Formula  Symmetry  System  observed  Method  Theoretical energy gap [eV]
monoclinic ZrSeTe  C2/m  +0.8% axial strain in the [010] direction  -  rev-vdW-DF2  0.0
1T-titanium diselenide  -  at 4 GPa, starting from the P-3c1 structure  TiSe2 (1T, normal state (1x1x1), P-3m1) at ambient pressure: band gap 0.08 eV (300 K, ARPES)  GFN1-xTB (tight binding)  0.0
TiPt3S8  C2/m  -  -  PBEsol+DMFT  0.5
rhombohedral Sc5CuSe6S2  R3m  -  -  DFT (PBEsol)  0.8